DFT results

With DFT (PBEsol), we obtain for CdZnO2 (space group P3m1) a lattice constant a of 3.372 Å and a lattice constant c of 11.23 Å. With HSEsol, we obtain for a two-dimensional crystal of BiAlS3 (space group P3m1) (1 layer) a calculated smallest direct gap of 2.618 eV. Calculations on C substituting for Ge (next to 4 Ge) in SiGe7 (space group P-43m) (1 in 56) with DFT (PBE) yield a lattice constant a of 5.682 Å, a mean distance from the doped site to its 4 nearest neighbours of 2.120 Å and a change in volume per atom of -2.031 %. With DFT (PBEsol), we obtain for a sheet of PtSe2 a lattice constant a of 3.701 Å and a height between the outermost atoms of 2.592 Å. With GFN1-xTB (tight binding), we obtain for the neutral Ti_i defect in 1T-TiS2 (27-atom cell) (remark: doubtful: it relaxed to a cell whose proportions differ from the given one's by over 8%) a density of states within about 0.4 eV of the Fermi level of 0.933 states/eV per atom. With r2SCAN meta-GGA, we obtain for SnSi3 (space group R3m) a lattice constant a of 4.043 Å and a lattice constant c of 19.91 Å. With DFT (PBE), we obtain for the (010) Ta2NbCN2 surface (space group Amm2) (9.2 Å film) a density of states within about 0.2 eV of the Fermi level of 0.486 states/eV per atom. With DFT (PBEsol), we obtain for the (010) Sb2SeTe2 surface (space group C2/m) (8.4 Å film) an ionization potential of 4.72 eV. Calculations on NbMo2 (space group P-3m1) with SevenNet-0 (machine-learned potential) yield an elastic constant C44 of 38.68 GPa. Calculations on ThFe2CSi (space group Cmcm) with MACE-MPA-0 (machine-learned potential) yield an energy of formation of -0.53 eV per atom. Calculations on the (110) chalcopyrite AgGaSe2 surface (8.4 Å film) with DFT (PBEsol) yield an electron affinity of 4.27 eV. Calculations on the (11-20) surface of Nb2SC MAX phase (space group P63/mmc) (6.5 Å film) with DFT (PBE) yield a work function of 4.08 eV. Calculations on the Br_Se defect (next to 1 Pt and 2 Sn) in SnPtS2Se2 (space group Pm) (1 in 8) with PBE+D3(BJ) yield a calculated gap between filled and empty levels of 0.000 eV. Calculations on K3AuSi3Ge (space group Pmn21) with HSE06@PBE yield a calculated band gap of 1.26 eV. With DFT (PBE), we obtain for the (010) GeSi7 surface (space group Cmm2) (14.2 Å film, hydrogen-capped) an ionization potential of 4.44 eV. Calculations on a two-dimensional crystal of orthorhombic SnSe (space group Pnma) (1 layer) with DFT-LDA (remark: doubtful: the k-points may have missed a band edge, or a crossing of bands) yield a calculated band gap of 0.89 eV. In experiments on SnSe (alpha phase, Pnma), the band gap is 1.4 eV (few layers, film, 6 layers, 4.2 K, scanning tunneling spectroscopy). With PBE+D3(BJ), we obtain for CuSn3O4 (space group Pmm2) an energy of formation of -1.07 eV per atom. With r2SCAN meta-GGA, we obtain for NiCu2 (space group Fm-3m) a volume of 13.2 Å³ per atom. With DFT (PBEsol), we obtain for the (001) ScGaO3 surface (space group Pnma) (7.5 Å film) an electron affinity of 3.72 eV. With DFT-LDA, we obtain for the neutral Mo_W defect (site 2 of 2) in W2MoN3 (space group Amm2) (30-atom cell, from the pure elements) (remark: doubtful: it includes the strain energy of another functional's geometry) a defect formation energy of -0.50 eV. With HSE06@PBE, we obtain for a neutral Ga-on-Al antisite in InGa2AlO6 (space group R3) (40-atom cell) a calculated widest gap near the Fermi level of 4.265 eV and a calculated gap between filled and empty levels of 4.265 eV. Calculations on the (100) Ti4CN surface (space group I-4m2) (8.3 Å film) with RPBE yield a density of states within about 0.2 eV of the Fermi level of 0.551 states/eV per atom. Calculations on Sn substituting for Ga in a sheet of GaTeCl (1 in 12) with HSE06@PBE yield an electron affinity of 4.98 eV. Calculations on the (010) Ga2AlAsSb2 surface (space group Imm2) (4.3 Å film) with DFT (PBE) yield an electron affinity of 3.85 eV.